cubic KCoF3
functional: BLYP
local spin moment on Co: 2.50 μB
observed: ordered moment = 3.33 μB (powder, for Co, neutron diffraction)

NaH3Se2O6 (P2_1/c, monoclinic)
functional: rVV10
unit cell dimension a: 5.756 Å
length of lattice vector b: 4.807 Å
length of lattice vector c: 11.669 Å
angle between the a and c axes: 118.86 °

cubic perovskite BaZrO3
functional: RPBE
remark: of the electrons alone, at long wavelengths
index of refraction (n): 2.20
optical birefringence: 0.000

perovskite EuMnO3
functional: rev-vdW-DF2
volume: 11.1 Å³/atom
observed: volume = 11.67 Å³/atom (diffraction)

Sc5Ga3 (P6_3/mcm, hexagonal)
functional: DFT (r2SCAN)
unit cell dimension a: 8.080 Å
length of lattice vector c: 5.948 Å
observed: a = 8.067, c = 6.036 Å (Si3Mn5 type)

TiBe12 (I4/mmm)
functional: SCAN
magnetization M: 0.01 μB/atom

inverse spinel Fe2TiO4 (Imma, orthorhombic)
functional: PBE+D3
remark: D3 may have made this false
orientation-averaged shear modulus G: 41.0 GPa
Young's modulus (isotropic average): 114 GPa
aggregate Poisson's ratio: 0.387

BaMgF4 (Cmc2_1, orthorhombic)
functional: r2SCAN+D4
unit cell dimension a: 4.120 Å
length of lattice vector b: 14.418 Å
length of lattice vector c: 5.804 Å
observed: a = 4.126, b = 14.518, c = 5.821 Å (orthorhombic BaZnF4 type, single crystal, Cmc21 setting, single-crystal diffraction data from literature, on the paper's own axes)